[SevenNet-0+D3(BJ) (machine-learned potential)] indium arsenate in #152: formation energy per atom = -1.39 eV per atom [observed: InAsO4 (phase not stated): formation enthalpy = -233.8 kcal/mol (298 K)]
[PET-OMat-S (machine-learned potential)] PdPt6Li in #123: lowest zone-centre optic mode frequency (negative when imaginary) = 69.11 cm⁻¹
[DFT-LDA] WHfS3Se in #156: formation energy per atom = -1.11 eV per atom
[rVV10] GeBiSbS4 in #160: calculated smallest direct gap = 0.268 eV
[DFT-LDA] HgNa2O2 in #139, +1.2% shear strain between [100] and [001] (remark: doubtful; without LO-TO splitting): highest-frequency Γ mode without LO–TO splitting = 649 cm⁻¹
[MACE-MPA-0 (machine-learned potential)] Ni3PtGeSi3 in #6: V/N = 13.3 Å³ per atom
[DFT-LDA] ordered EuHg0.5Cd0.5 in #225 (remark: doubtful): N(E) within ~0.2 eV of E_F = 0.665 states/eV per atom, spin polarisation in the vicinity of the Fermi level = 2.96 %
[HSE] Cu2Pb3CdO6 in #99 (remark: doubtful): maximum local spin moment = 0.637 μB
[DFT-LDA] W3NbS8 in #187: V/N = 17.1 Å³ per atom
[GGA-PBE] beta-brass (ZnCu): V/N = 13.1 Å³ per atom [observed: volume = 12.77 Å³/atom (diffraction)]
[GGA-PBEsol] AgTlSe2 in I-42d: volumetric mass density = 6.868 g/cc, average nearest-neighbor distance = 2.619 angstrom, cell length a = 6.095 angstrom, length of lattice vector c = 12.24 angstrom, shortest Ag–X distance (X any atom) = 2.595 angstrom
[r2SCAN+D3(BJ)] Y2Bi2SbCl in P3m1: calculated band gap = 0.00 eV
[r²SCAN] NiNd2O4 in #69, at 10 GPa: maximum local spin moment = 2.884 μB [observed: NiNd2O4 (P42/ncm): ordered moment = 3.2 μB (for Nd, at 1.5 K, by neutron diffraction, on a polycrystal)]
[GGA-PBEsol] BaPbZrHfO6 in Pmmm, on the lattice of BaPbZrTiO6: calculated smallest direct gap = 3.701 eV
[GGA-PBEsol] hexagonal lanthanum chloride, -0.8% biaxial strain in the (0001) plane: relative change in the (0001) interplanar spacing = 0.676 %
[GGA-PBEsol] ordered Ga0.5Al0.5P0.75As0.25 in #6, +3.6% uniaxial strain along [100]: directionally averaged hole effective mass (harmonic mean) = 0.213 mₑ, energy relative to the unstrained structure = 10.16 meV atom⁻¹, σ (uniaxial, tension positive) = 4.406 GPa